DFT results

At the vdW-DF2 level, C2H8ClNOGe (space group P-1) (under 4.5 GPa) shows a mean atomic volume of 9.2 Å³ per atom.
Measurements on CoNi (alloy, Fm-3m) find an ordered moment of 1.8 μB (for Co, neutron diffuse scattering). At the MS1 level, CoNi (space group Pm-3m) shows a density of states within about 0.2 eV of the Fermi energy of 0.927 states/eV per atom, an average Fermi velocity of 3.993 10⁵ m/s, a spin polarization near the Fermi level of -65.45 %, a largest atomic spin magnetic moment of 1.969 μ_B and a ΔE relative to P4/mmm of 66.93 meV/atom.
According to SevenNet-0+D3(BJ) (machine-learned potential), Li5HCl4 (space group I4/mmm) (uniaxial strain ∥ [110]: +2%) has a mean atomic volume of 15.0 Å³ per atom.
According to DFT (PBEsol), PtRu8 (space group I4/mmm) has a bulk modulus K of 336 GPa.
According to r2SCAN meta-GGA, Hf3NbCN3 (space group Amm2) (ε_biax = -1.5% in the (001) plane, all other strains zero) has a calculated energy band gap of 0.00 eV.
In experiments on CdGeAs2 (I-42d), the formation enthalpy is -64.8 kJ/mol, or -0.168 eV/atom. At the PET-OMAD-S (machine-learned potential) level, CdGeAs2 (cadmium germanium arsenide) (space group Amm2) shows a formation energy per atom of 0.03 eV atom⁻¹.
According to DFT (PBEsol), Mo2Ag3Co3 (space group Amm2) (+3% uniaxial strain along [010]) has a lattice constant a of 4.293 angstrom, a unit-cell parameter b of 5.505 angstrom, a c-axis length of 9.542 angstrom, a ρ_calc of 10.20 g/cm3, a mean nearest-neighbour (NN) spacing of 2.483 angstrom and a shortest Mo–neighbor distance in the first coordination shell of 2.311 angstrom.
At the PET-OMat-S (machine-learned potential) level, GaAl2B2As5 (space group R3m) shows a bulk modulus K of 79 GPa.
According to PET-OMat-S (machine-learned potential), Mg2Pd2Ga (space group Immm) has a mean atomic volume of 17.9 Å³ per atom.
According to r2SCAN+rVV10, C6H18Cr2N12 (space group R-3) has a magnetic moment per atom of 0.16 Bohr magnetons per atom.
According to SevenNet-l3i5 (machine-learned potential), Ga8Pb (space group I4/mmm) has a C11 of 44.92 GPa, a C12 of 49.24 GPa, a C13 of 47.14 GPa, a C33 of 48.35 GPa and a C44 of 1.25 GPa.
At the MACE-MPA-0 (machine-learned potential) level, Y5NiTe4 (space group I4/m) shows a C44 of 21.53 GPa, a polycrystalline Poisson's ratio ν (Hill average) of 0.273, a longitudinal sound speed in the polycrystalline material of 4.002 km s⁻¹, a S-wave velocity of the polycrystalline material of 2.238 km s⁻¹ and a Debye temperature from elastic constants of 243.1 K.
In the lab, Ba2WCuO6 (I4/m) shows a volume of 13.37 Å³/atom (diffraction). According to DFT (PBEsol), Ba2WCuO6 (space group I4/mmm) has a mean atomic volume of 13.2 Å³ per atom.
According to r2SCAN meta-GGA, Rb3K2HgSb2 (space group R-3m) has a density of states within about 0.2 eV of the Fermi energy of 0.565 states/eV per atom.
According to rVV10, C16H10HgN4O2 (space group P-1) (under 3 GPa) has an electron effective mass m* of 0.69 m_0.
At the BLYP level, FeNi9Cu2 (space group P4/mmm) (uniaxial strain ∥ [001]: +2.4%) shows a density of states within about 0.4 eV of the Fermi energy of 1.147 states/eV per atom, a spin polarization near the Fermi level of -54.95 % and a largest atomic spin magnetic moment of 2.785 μ_B.
According to DFT (PBEsol), SrCu2O3 (space group Cmmm) (uniaxial strain ∥ [001]: +1.5%) has a mean atomic volume of 13.2 Å³ per atom.
At the DFT (PBEsol) level, InSc2CSn (space group P4/mmm) (constrained to the AgSc2CSn lattice) shows a density of states within about 0.2 eV of the Fermi energy of 0.402 states/eV per atom.
At the DFT (PBEsol) level, Ti4IrZn3 (space group Pmmm) shows a mean atomic volume of 14.7 Å³ per atom.
According to mTASK, Na2AlFeO4 (space group P2/m) has a largest atomic spin magnetic moment of 4.271 μ_B.
At the HSE06 hybrid DFT level, HfPtS3Te (space group P3m1) (+4.5% uniaxial strain along [0001], other dimensions held) shows a strong-absorption edge at α = 10 × 10⁴ cm⁻¹ of 1.764 eV, a reflectance R at λ = 589 nm of 39.83 %, a refractive index at a wavelength of 589 nm of 3.610, an optical extinction coefficient at a wavelength of 589 nm of 1.657, a refractive index at a wavelength of 193 nm of 2.443 and an optical extinction coefficient at a wavelength of 193 nm of 1.905.
When unstrained MnCo2Ge (L2_1, Fm-3m) is measured, the saturation moment per atom is 1.21 μB. At the HSE06 hybrid DFT level, L21 MnCo2Ge (under biaxial strain of +3% in the (001) plane) shows a magnetic moment per atom of 1.57 Bohr magnetons per atom.
According to r2SCAN meta-GGA, Fe5Ga (space group P4/mmm) has a magnetic moment per atom of 2.08 Bohr magnetons per atom.
According to DFT (PBEsol), Fe2Pd9Bi (space group I4/mmm) (under 2.5 GPa) (remark: not the ground state) has a density of states within about 0.4 eV of the Fermi energy of 0.899 states/eV per atom, a spin polarization near the Fermi level of -46.31 % and a largest atomic spin magnetic moment of 3.376 μ_B.
According to DFT (PBEsol), Sc4Te3Se (space group Cmmm) (uniaxially strained by +2.4% along [100], zero transverse strain) has a density of states within about 0.2 eV of the Fermi energy of 0.625 states/eV per atom, a strain energy Es of 4.293 meV/atom and a uniaxial stress σ (positive in tension) of 2.643 GPa.
According to r2SCAN+SOC, Y7LuC3N (space group R3m) (at 3 GPa) has a mean atomic volume of 21.3 Å³ per atom.
At the rVV10 level, O (space group C2/c) shows a shortest interatomic distance involving O of 1.227 angstrom.
As measured, BN (F-43m) at ambient pressure has a volume of 5.91 Å³/atom (diffraction). According to optB88-vdW, r-boron nitride (space group R3m) (under 6 GPa) has a mean atomic volume of 8.0 Å³ per atom.
According to DFT (PBEsol), IrCo3 (space group Imm2) (under biaxial strain of -1.6% in the (001) plane) has a density of states within about 0.2 eV of the Fermi energy of 1.165 states/eV per atom, an average Fermi velocity of 2.656 10⁵ m/s, a spin polarization near the Fermi level of -3.46 %, a largest atomic spin magnetic moment of 1.584 μ_B, a strain energy Es of 10.25 meV/atom and an average in-plane stress (tensile positive) of -8.763 GPa.
According to r2SCAN meta-GGA, LaHg2Cd (space group Fm-3m) (constrained to the LaHg2Tl lattice) has a Voigt–Reuss–Hill shear modulus of 12.27 GPa, a VRH-averaged elastic modulus E of 33.83 GPa, a C11 of 61.97 GPa, a C12 of 38.44 GPa, a C44 of 12.62 GPa and a polycrystalline Poisson's ratio ν (Hill average) of 0.378.
At the HSE06 hybrid DFT level, Nb2Ti2BiSb (space group I4mm) shows a bulk modulus K of 104 GPa.
According to PET-MAD-S 1.6 (machine-learned potential), SrCu5Te6 (space group C2/m) has a mean atomic volume of 25.2 Å³ per atom.